{"formula": "ferroelectric LN", "case": "at 8 gigapascals", "xc": "AM05", "average electron effective mass [m0]": 1.04}
{"formula": "LaAl4", "sg": "I4/mmm", "case": "on the lattice of SrAl4", "xc": "r²SCAN", "D(E) averaged from about 0.2 eV below to about 0.2 eV above E_F [states/eV per atom]": 0.496}
{"formula": "zinc-blende cadmium(II) sulfide", "sg": "F-43m, no. 216", "xc": "PET-MAD-S 1.6+D3(BJ) (machine-learned potential)", "average volume per atom [Å³ per atom]": 25.0, "expt.": "volume 24.81 Å³/atom (diffraction)"}
{"formula": "cubic Bi3La", "sg": "Pm-3m, no. 221", "xc": "PET-OMAD-S (machine-learned potential)", "remark": "without LO-TO splitting", "ω_max(Γ) [1/cm]": 98}
{"formula": "zinc-blende gallium(III) arsenide", "sg": "F-43m, no. 216", "case": "at 6 gigapascals", "xc": "PET-OMAD-S (machine-learned potential)", "average volume per atom [Å³ per atom]": 21.0, "expt.": "GaAs (F-43m) at ambient pressure: volume 22.59 Å³/atom (diffraction)"}
{"formula": "hexagonal Co6TaTi", "sg": "P-6m2, no. 187", "xc": "SevenNet-l3i5 (machine-learned potential)", "average volume per atom [Å³ per atom]": 11.9}
{"formula": "LiOsO3", "sg": "R3c", "case": "on the lattice of LiNbO3", "xc": "DFT-LDA", "computed E_g [eV]": 0.00}
{"formula": "tetragonal ordered Mg0.5Zn0.5Te", "sg": "P-4m2, no. 115", "case": "biaxially strained by +1% in the (001) plane", "xc": "HSE", "computed lowest direct bandgap [eV]": 2.424}
{"formula": "rhombohedral InBPSb", "sg": "R3m, no. 160", "xc": "PET-MAD-S 1.6 (machine-learned potential)", "lowest ω_opt(Γ) (< 0 if imaginary) [1/cm]": 74.72}
{"formula": "Ni2In-type magnesium stannide", "xc": "GGA-PBE", "average volume per atom [Å³ per atom]": 23.1, "expt.": "Mg2Sn (Fm-3m): volume 25.73 Å³/atom (diffraction)"}
{"formula": "cubic CuLi2Sb", "sg": "F-43m, no. 216", "case": "+2% [111] uniaxial strain, lateral dimensions fixed", "xc": "GW (G0W0 from PBE)", "computed E_g [eV]": 0.66}
{"formula": "hexagonal SnKSb", "sg": "P63mc, no. 186", "xc": "PET-OMAD-S (machine-learned potential)", "B_0 [GPa]": 22}
{"formula": "trigonal InPd2Au", "sg": "P3m1, no. 156", "xc": "GGA-PBEsol", "direction-averaged resistivity scaling figure of merit (ρ_0λ) [10⁻¹⁶ Ω m²]": 10.80, "in-plane ρλ product [10⁻¹⁶ Ω m²]": 9.596, "ρλ along the c-axis [10⁻¹⁶ Ω m²]": 14.44, "isotropic Poisson ratio (VRH)": 0.413, "longitudinal wave velocity of the polycrystalline aggregate [km/s]": 3.695, "S-wave velocity of the polycrystalline material [km/s]": 1.421}
{"formula": "tetragonal TaSiC2", "sg": "P-4m2, no. 115", "xc": "r²SCAN+SOC", "computed E_g [eV]": 0.00}
{"formula": "tetragonal AlNiRuTi", "sg": "P4mm, no. 99", "xc": "MACE-MPA-0 (machine-learned potential)", "Voigt–Reuss–Hill shear modulus [GPa]": 83.50, "E_VRH [GPa]": 217.4, "second-order elastic constant C11 [GPa]": 293.1, "second-order elastic constant C12 [GPa]": 135.5, "second-order elastic constant C13 [GPa]": 125.2, "second-order elastic constant C33 [GPa]": 288.2}
{"formula": "cubic Li2NaSb", "sg": "Fm-3m, no. 225", "xc": "HSEsol", "computed E_g [eV]": 1.27}